DFT results

Pb2SnZr3O9 (space group Cmmm); r2SCAN (remark: doubtful); CBM effective mass 0.30 m_e
HfZr2NbS8 (space group C222); GFN1-xTB (tight binding); atomic volume 22.3 Å³ per atom
21H-silicon carbide, (0001)-plane biaxial strain: -1%; GFN1-xTB (tight binding); calculated bandgap energy 2.01 eV; vs measured: unstrained SiC (6H, P63mc): band gap 2.9 eV (300 K, indirect)
Zn3S2Se (space group P6_3mc); B3PW91; calculated bandgap energy 3.15 eV
Rb2Cd2AsBi (space group P4mm); PBEsol; bulk modulus 22 GPa
Ti3ZrIn2C2 (space group P-3m1), lattice parameters set to Hf3ZrIn2C2 values; r2SCAN; average distance from each atom to its closest neighbor 2.459 Å; mean distance d_avg of the 3 nearest atoms from the Ti site 2.200 Å
PbSiP2 (space group P3m1); PBEsol; mass density 4.729 g/cm³; average distance from each atom to its closest neighbor 2.350 Å; a 3.722 Å; lattice parameter c 8.699 Å; mean first-shell distance ⟨R⟩ for the P site 2.313 Å
Co2B (dicobalt boride) (space group I4/mcm), alternating spin-up and spin-down (001) planes; LDA (remark: doubtful: it includes the strain energy of another functional's geometry); energy relative to the ferromagnetically initialized state 30.37 meV per Co atom
TiNbRu2Co2 (space group Imm2); HSE06; formation enthalpy 0.10 eV per atom
Ru3MoN2 (space group P3m1); r2SCAN; calculated bandgap energy 0.00 eV
β-digallium triselenide; PET-MAD-S 1.6 (machine-learned potential); atomic volume 25.2 Å³ per atom; vs measured: volume 24.56 Å³/atom (diffraction)
ZrCd2 (space group I4_1/amd); mBEEF; near-Fermi-level density of states (DOS, window half-width ≈ 0.4 eV) 0.870 states/eV per atom
CuGaSeTe (space group R3m); PET-OMat-S (machine-learned potential); atomic volume 25.9 Å³ per atom
CH7F5N6O2S (space group P-1); r2SCAN+D3(BJ); atomic volume 9.5 Å³ per atom; vs measured: volume 10.11 Å³/atom (293 K, diffraction)
In3Al2BP6 (space group P3m1); r2SCAN (remark: doubtful: the gap is so narrow that the bands may be crossed or inverted); calculated bandgap energy 0.10 eV
Ag3Ga2BiSe6 (space group C2/m); PET-OMAD-S (machine-learned potential) (remark: without LO-TO splitting); highest-frequency Γ mode without LO–TO splitting 180 cm-1
Ni3AlAg2Cu9 (space group Cm); PET-OMat-S (machine-learned potential); formation enthalpy 0.03 eV per atom
Rb2AuBi (space group Cmcm); PET-OMat-S (machine-learned potential); wavenumber of the lowest-lying optical phonon at the Brillouin zone centre (negative if imaginary) 24.93 cm-1
Th4N2Bi2SO (space group C222), (100)-plane biaxial strain: +1%; HSE06; atomic volume 23.6 Å³ per atom
MgY2Ni9 (space group R3m); HSEsol; near-Fermi-level density of states (DOS, window half-width ≈ 0.4 eV) 0.271 states/eV per atom; electron spin polarization in an energy window around EF 3.71 %; largest atomic spin magnetic moment 0.667 μB
Y2InGa2P5 (space group I4mm); PBEsol; formation enthalpy -0.60 eV per atom
SrSn3Ti4O12 (space group Amm2); HSE06; calculated bandgap energy 2.37 eV
C6FI2N3O6 (space group C2); HSE06+D3(BJ) (remark: doubtful: it includes the strain energy of another functional's geometry); formation enthalpy -0.03 eV per atom
Ni2AgIn2 (space group P3m1); PBEsol; formation enthalpy -0.08 eV per atom